Al₂AgCuS₂Te₂ (space group C2, No. 5), P1 order with 50% unlike pairs / OFR2 (remark: doubtful: it includes the strain energy of another functional's geometry) / energy relative to the P1 ordering with 67% unlike pairs 21.00 meV per atom
C₂₀H₁₂N₄S₄ (space group C2/c, No. 15), at 3 GPa / rVV10 / atomic volume 10 Å3/atom [expt.: C20H12N4S4 (C2/c) at ambient pressure: volume = 11.37 Å³/atom (293 K, diffraction)]
B19 IrW, +3.38% shear strain between [001] and [100] / DFT-PBEsol / density of states N(E) averaged over approximately E_F ± 0.2 eV 0.611 states/eV per atom / ⟨v_F⟩ 5.478 10⁵ m/s / strain energy 9.748 meV per atom / τ 6.258 GPa
InAl₂Fe₉ (space group P3̄m1, No. 164) / DFT-r2SCAN / density of states N(E) averaged over approximately E_F ± 0.4 eV 0.515 states/eV per atom / spin polarization near the Fermi level -42.74 % / elastic stiffness c11 267.8 GPa / elastic stiffness c12 110.2 GPa / elastic stiffness c13 70.80 GPa / elastic stiffness c33 311.2 GPa
LiH₃N₃C₃Se₃Cl (space group R3m, No. 160) / MACE-MPA-0 (machine-learned potential) (remark: doubtful: it relaxed to a cell whose proportions differ from the given one's by over 8%; without LO-TO splitting) / highest-frequency Γ mode without LO–TO splitting 3363 1/cm
Cr₂VScO₆ (space group R3, No. 146) / DFT-PBEsol (remark: not the ground state) / maximum local spin moment 2.885 Bohr magnetons
Cd₃Au₄Hf₂ (space group P3̄m1, No. 164) / DFT-HSE06 / atomic volume 19 Å3/atom
Al₂NbTi₅C₄ (space group P3m1, No. 156) / DFT-r2SCAN / computed electronic band gap 0.0 eV
C₂HCl₅ (space group Pnma, No. 62), +2.4% uniaxial strain along [001], other dimensions held / HSE06+D3(BJ) / computed electronic band gap 6.1 eV
Cr₂ScB₆ (space group P6/mmm, No. 191) / DFT (LDA) / density of states N(E) averaged over approximately E_F ± 0.4 eV 0.556 states/eV per atom / spin polarization near the Fermi level 41.28 % / maximum local spin moment 1.316 Bohr magnetons
Pd3Te8 (space group R-3), at 8 GPa / DFT-r2SCAN / density of states N(E) averaged over approximately E_F ± 0.4 eV 0.454 states/eV per atom
Nb₁₂Li₇N₂₄ (space group P1̄, No. 2), on the lattice of Li7Nb12O24 / DFT-r2SCAN / density of states N(E) averaged over approximately E_F ± 0.4 eV 0.229 states/eV per atom / modulus of rigidity (Hill average) 42.73 GPa / Young's modulus (Voigt–Reuss–Hill average) 115.7 GPa / Poisson's ratio (Voigt–Reuss–Hill average) 0.354 / aggregate compressional wave velocity V_P 5.963 km s⁻¹ / transverse acoustic velocity v_T in polycrystalline form 2.834 km s⁻¹
SnCd₂La₅ (space group I4/mcm, No. 140) / DFT-r2SCAN / density of states N(E) averaged over approximately E_F ± 0.4 eV 1.166 states/eV per atom
Cu10AlIn (space group P-62m), -1% biaxial strain in the (0001) plane / PET-OMat-S (machine-learned potential) / atomic volume 13 Å3/atom
AlInPSb (space group P222₁, No. 17) / DFT-PBEsol (remark: without LO-TO splitting) / highest-frequency Γ mode without LO–TO splitting 369 1/cm
Co₂Ta (space group Fd3̄m, No. 227), +0.75% biaxial strain in the (001) plane / DFT-HSE06 / net magnetization 0.8 μB/atom
AuPtRh₂Mg₄ (space group R3̄m, No. 166), +1% biaxial strain in the (0001) plane / PET-OMAD-S (machine-learned potential) / strain energy 2.351 meV per atom / average in-plane normal stress (+ tensile, − compressive) 2.442 GPa
W₂Ta₃ (space group C2/m, No. 12) / PET-OMat-S (machine-learned potential) / atomic volume 17 Å3/atom
C₇H₇BrO₄ (space group P1̄, No. 2) / r2SCAN+D3(BJ) / enthalpy of formation -0.5 eV per atom
Ru₃Si₂B₂ (space group Cmmm, No. 65) / DFT-HSE06 / atomic volume 11 Å3/atom
MoV₂Ge₆ (space group C222, No. 21) / PET-OMAD-S (machine-learned potential) / enthalpy of formation -0.3 eV per atom
MnCu₄Te₄ (space group I4̄2m, No. 121) / DFT-PBEsol / net magnetization 0.4 μB/atom
Sn₂W (space group Fddd, No. 70) / r2SCAN+rVV10 (remark: doubtful: the average over energy may be far from the value at the Fermi level itself, and can even change the other way) / density of states N(E) averaged over approximately E_F ± 0.4 eV 0.402 states/eV per atom
spinel Cr₂CuTe₄, spins parallel / DFT-HSE06 / computed electronic band gap 0.0 eV